PbTi₂SnO₆ in Amm2 | r²SCAN+U | net magnetic moment 0.00 μB/atom
(111) Nb₃Ni₃C surface in Fd-3m | r²SCAN | adsorption energy of COOH by r2SCAN -2.64 eV | adsorption energy of HCOO by r2SCAN -3.48 eV | adsorption energy of COOH less that of HCOO by r2SCAN 0.834 eV
Ag₂CdSnTeSe₃ in Cm, neutral Ag vacancy | r²SCAN+rVV10 | change of the net moment by a vacancy 0.00 μB
ThNiCu in Pmma | r²SCAN | shear modulus 18 GPa | Young's modulus 52 GPa
ordered In₀.₇₅Ga₀.₂₅P in P-43m | G0W0@r²SCAN | calculated band gap by G0W0 1.68 eV; vs experiment: In0.75Ga0.25P (P63mc): band gap 1.6 eV (nanostructure, 10 K, photoluminescence assigned to band-to-band emission)
Ta₂₄W₇Co in Fmmm | r²SCAN | calculated band gap 0.00 eV
MgTiN₂ in I4₁/amd | r²SCAN | shear modulus 173 GPa | Young's modulus 415 GPa
(10-11) wurtsalt ZnZrN₂ surface | r²SCAN | surface energy 1.40 J/m2
Sc₂HfN₃ in P-3m1 | r²SCAN | net magnetic moment 0.00 μB/atom
ZrNb5C5 in Cm, (131) surface | r²SCAN | adsorption energy of whole NH3 in r2SCAN -1.00 eV
(110) CaMg₃Cd₁₂Te₁₆ surface in I-43m | r²SCAN | surface energy 0.30 J/m2
Sr2NiNbO6 in I4/m | r²SCAN | shear modulus 67 GPa | Young's modulus 178 GPa
(20-1) TaSe₃ surface in P2₁/m | rev-vdW-DF2 | work function 5.41 eV
(121) BaPd₅Si₂ surface in Immm | r²SCAN | surface energy 1.05 J/m2
La3ScO6 in Ia-3, (110) surface | r²SCAN | surface energy 0.84 J/m2
HfNiAl in P-62m | r²SCAN | density 9.51 g/cm³ | energy above competing phases -65 meV/atom | cohesive energy 5.57 eV/atom | states at Fermi level 0.33 per eV per atom